HfSnS₄ in P2₁/m was studied in DFT-PBEsol, where its B_0 equals 61 GPa. Within optB88-vdW, HfTi₂VO₈ in P4̄m2 (remark: doubtful: it includes the strain energy of another functional's geometry) is found to have a formation enthalpy of -3.41 eV per atom. Li6VMn2F18 in P321 was studied in PBE+U, where its magnetic moment equals 0.26 μ_B/atom. HfSeS in P3̄m1 (-4.5% biaxial strain in (0001), no Poisson relaxation) was studied in PET-OMat-S+D3(BJ) (machine-learned potential), where its E_strained − E_unstrained equals 47.26 meV/atom and its mean in-plane stress (negative in compression) equals -8.017 GPa. MgZn2O3 in Cm was studied in DFT-PBE, where its reciprocal of the direction-averaged inverse hole effective mass equals 0.705 m0. Ni₄N in P4̄3m was studied in MACE-MPA-0 (machine-learned potential), where its longitudinal sound speed in the polycrystalline material equals 4.869 km s⁻¹, its S-wave velocity of the polycrystalline material equals 1.357 km s⁻¹ and its Debye characteristic temperature from elastic data equals 211.4 K. tolbachite (CuCl₂) (+1.5% [100]/[010] shear strain) was studied in rev-vdW-DF2, where its mean nearest-neighbor separation equals 2.285 angstrom, its minimum first-shell coordination distance d_min of Cu equals 2.285 angstrom and its distance from Cu to its farthest first-shell neighbor equals 2.289 angstrom. Within DFT-PBE, WSi₂ in P4/mmm (with the lattice vectors of FeSi₂) is found to have a calculated VBM–CBM gap of 0.00 eV. Experimentally, WSi2 (hexagonal, P6222) has a band gap of 0.4 eV (film, resistivity vs temperature). Pb₂SeTe in Pmc2₁ ((100) biaxial strain, ε = +1.5%) was studied in GFN1-xTB (tight binding), where its E_strained − E_unstrained equals 1.732 meV/atom and its mean in-plane stress (negative in compression) equals 0.597 GPa. Within MACE-MPA-0 (machine-learned potential), NaSn₃ in Pm3̄m is found to have a lowest Γ-point phonon frequency excluding acoustic modes (imaginary reported as negative) of 46.76 1/cm. Within DFT-PBE, NdCo₂Cd₁₀ in Cmcm is found to have a mean atomic volume of 20.9 Å³ per atom. DyPtBi in F-43m (+1% biaxial strain in the (001) plane, other dimensions held) was studied in DFT (r2SCAN) (remark: doubtful: the cells may be in different spin or electronic states, so their differences needn't come from the stated change), where its near-Fermi-level density of states (DOS, window half-width ≈ 0.2 eV) equals 0.908 states/eV per atom, its mean magnitude of the group velocity on the Fermi surface equals 1.217 10⁵ m/s, its spin polarization near the Fermi level equals -79.44 % and its maximum atom-resolved spin moment equals 4.851 μB. Within GFN1-xTB (tight binding), moissanite-6H (SiC) ((0001) biaxial strain, ε = +3%) is found to have a mean atomic volume of 11.9 Å³ per atom. Experiment gives unstrained SiC (6-layer polytype, P63mc) a volume of 10.36 Å³/atom (diffraction). Ta2NbC3 in Immm (-1.2% uniaxial strain along [100]) was studied in DFT-PBEsol, where its lattice parameter a equals 3.105 angstrom, its lattice constant b equals 4.452 angstrom, its unit cell dimension c equals 9.474 angstrom, its density ρ equals 12.45 g/cm^3, its mean nearest-neighbor separation equals 2.210 angstrom and its minimum first-shell coordination distance d_min of Ta equals 2.206 angstrom. Within DFT-PBEsol, RhCo2 in P-3m1 is found to have a near-Fermi-level density of states (DOS, window half-width ≈ 0.2 eV) of 1.049 states/eV per atom, a spin polarization near the Fermi level of -6.71 % and a maximum atom-resolved spin moment of 1.706 μB. wurtzite InN was studied in SevenNet-l3i5 (machine-learned potential), where its mean atomic volume equals 16.1 Å³ per atom. In experiments on InN (P63mc), the volume is 15.39 Å³/atom (diffraction). GaVCGe in R3m was studied in PET-OMAD-S (machine-learned potential) (remark: without LO-TO splitting), where its highest-frequency Γ mode without LO–TO splitting equals 603 1/cm. Within optB88-vdW, Sn₂GeTe₃ in P3̄m1 (+2.4% [11̄00]/[0001] shear strain) is found to have a calculated lowest direct bandgap of 0.378 eV. Mn₃FeNi₄ in P4/mmm was studied in PET-OMat-S (machine-learned potential), where its formation enthalpy equals -0.03 eV per atom. Within PET-OMat-S (machine-learned potential), NiO in R3̄m ([112̄0] axis strained uniaxially by +1%) is found to have an E_strained − E_unstrained of 0.607 meV/atom and a σ (uniaxial, tension positive) of 2.135 GPa. Li4Fe3CoO8 in R-3m was studied in DFT-PBE, where its magnetic moment equals 0.84 μ_B/atom. CdZn2Te3 in C2221 (+0.75% biaxial strain in the (100) plane) was studied in DFT (r2SCAN), where its effective mass of electrons equals 0.10 m0. Within Stillinger-Weber (force field), Zn₂TeSe in P4̄m2 ((100) biaxial strain, ε = -1%) is found to have a mean atomic volume of 25.3 Å³ per atom. MgGeN₂ in P3m1 (+3% biaxial strain in (0001), no Poisson relaxation) was studied in DFT-PBEsol, where its E_strained − E_unstrained equals 21.13 meV/atom and its mean in-plane stress (negative in compression) equals 8.977 GPa. δ-TaN in Fm-3m was studied in DFT-PBE, where its DOS at the Fermi level equals 0.366 states/eV per atom and its mean magnitude of the group velocity on the Fermi surface equals 10.33 10⁵ m/s. ScInH₂F₂ in R3m was studied in revTPSS, where its calculated VBM–CBM gap equals 0.81 eV. wurtzite BeO in P63mc (+2.4% biaxial strain in the (0001) plane) was studied in DFT-PBE, where its strain perpendicular to the (0001) plane equals -0.885 %. Ag₅In₃Sn₄ in Pmm2 was studied in PET-OMat-S (machine-learned potential), where its formation enthalpy equals 0.03 eV per atom. TiInP₂ in P4/mmm (with the lattice vectors of ScInP₂) was studied in rVV10, where its magnetic moment equals 0.11 μ_B/atom. Within EAM (force field), Ta₃Mo in P4/mmm ((001) biaxial strain, ε = -1.5%) (remark: without LO-TO splitting) is found to have a highest-frequency Γ mode without LO–TO splitting of 205 1/cm. TiNbO4 in P-4m2 (at 6 GPa) was studied in DFT (r2SCAN), where its magnetic moment equals 0.17 μ_B/atom. In₂GaAlO₆ in R3 was studied in MACE-MPA-0 (machine-learned potential), where its B_0 equals 180 GPa.